[OFR2] cubic HgAl2 (Fm-3m, #225): density of electronic states g(E) within roughly 0.4 eV on either side of the Fermi level = 0.247 states/eV per atom
[DFT-PBEsol] tetragonal InAuSn (I4/mmm, #139): computed electronic band gap = 0.00 eV
[HSE12s] rhombohedral SrCO3 (R3m, #160), +1% uniaxial strain along [1-100]: lowest optical phonon frequency at Γ (imaginary shown as negative) = 94.66 cm^-1
[PET-MAD-S 1.6 (machine-learned potential)] cubic IrPdCuGa (F-43m, #216), +1% biaxial strain in the (001) plane (remark: without LO-TO splitting): top zone-centre optical mode = 217 cm^-1
[DFT-r2SCAN] tetragonal ZrTaNb (I4mm, #107), on the lattice of TiTaNb (remark: doubtful): ρ(300 K) = 49.9 micro-ohm cm
[rVV10] Zr2GeAsTe2 (P-4m2): bulk elastic modulus = 69 GPa
[PET-OMAD-S (machine-learned potential)] rhombohedral V4Mo (R-3m, #166), at 12 GPa (remark: without LO-TO splitting): top zone-centre optical mode = 285 cm^-1
[DFT (LDA)] TiPtPd2 (Cmcm): density of electronic states g(E) within roughly 0.2 eV on either side of the Fermi level = 0.359 states/eV per atom
[DFT (LDA)] K2HgSnSSe3 (Cm): electron effective mass = 0.17 m0
[DFT-HSE06] rhombohedral KSr4 (R-3m, #166) (remark: without LO-TO splitting): top zone-centre optical mode = 97 cm^-1
[PET-OMAD-S (machine-learned potential)] rhombohedral Sb (R-3m), +3% biaxial strain in the (10-10) plane, other dimensions held (remark: without LO-TO splitting): top zone-centre optical mode = 141 cm^-1; vs measured: unstrained Sb (rhombohedral beta-antimony, R-3m): highest zone-centre phonon 150.1 cm⁻¹ (Raman microscopy)
[SCAN+rVV10] cubic TiNb3C4 (Pm-3m, #221): E_form = -0.78 eV atom⁻¹